{"compound": "Se", "space_group": "P3121", "system": "-2% biaxial strain parallel to (0001)", "method": "PBE+D3(BJ)", "ε⊥ (normal to the (0001) plane) [%]": 1.165}
{"compound": "AsB3O6", "space_group": "C2", "system": "+2% uniaxial strain along [001]", "method": "DFT-PBEsol", "atomic volume [Å³ per atom]": 11}
{"compound": "ZrRuN2", "space_group": "R-3m", "system": "+1.5% [11-20] uniaxial strain", "method": "SevenNet-0+D3(BJ) (machine-learned potential)", "strain energy [meV/atom]": 0.309, "applied uniaxial stress (σ > 0 for tension) [GPa]": 0.746}
{"compound": "Ba2SnTiO6", "space_group": "P4mm", "system": "+3% shear strain between [001] and [100]", "method": "DFT-PBEsol", "remark": "doubtful", "harmonic mean of the directional hole effective masses [mₑ]": 1.113}
{"compound": "La3Ta2N3O4", "space_group": "I-4m2", "method": "PET-OMAD-S (machine-learned potential)", "lowest q = 0 optical phonon frequency ν_opt (minus sign if imaginary) [1/cm]": -40.98}
{"compound": "MoAl5", "space_group": "P6322", "observed": "volume = 15.43 Å³/atom (diffraction)", "method": "EAM (force field)", "atomic volume [Å³ per atom]": 17}
{"compound": "CuAu-ordered InGaP2", "method": "DFT-PBEsol", "length of lattice vector a [Å]": 3.988, "c [Å]": 5.690, "crystallographic density Dx [g/cm³]": 4.522, "mean distance to the closest neighbouring atom [Å]": 2.417}
{"compound": "AuAg3In", "space_group": "R3m", "system": "+3% biaxial strain parallel to (0001)", "method": "DFT-PBEsol", "average DOS within approximately ±0.2 eV of the Fermi level [states/eV per atom]": 0.317, "mean biaxial stress (tension positive) [GPa]": 3.721}
{"compound": "Al2AsP", "space_group": "P-4m2", "system": "+1.5% [001] uniaxial strain", "method": "PET-OMAD-S (machine-learned potential)", "strain energy [meV/atom]": 1.116, "applied uniaxial stress (σ > 0 for tension) [GPa]": 1.104}
{"compound": "Ca2CdCr3O9", "space_group": "P21/m", "method": "PBE+U", "enthalpy of formation [eV per atom]": -2.3}
{"compound": "delta′-NbN", "system": "+0.8% biaxial strain parallel to (0001)", "method": "DFT-PBEsol", "ε⊥ (normal to the (0001) plane) [%]": -0.434}
{"compound": "Ag2PbO2", "space_group": "C2/c", "system": "-3% [100] uniaxial strain", "method": "PET-MAD-S 1.6 (machine-learned potential)", "strain energy [meV/atom]": 1.896, "applied uniaxial stress (σ > 0 for tension) [GPa]": -1.096}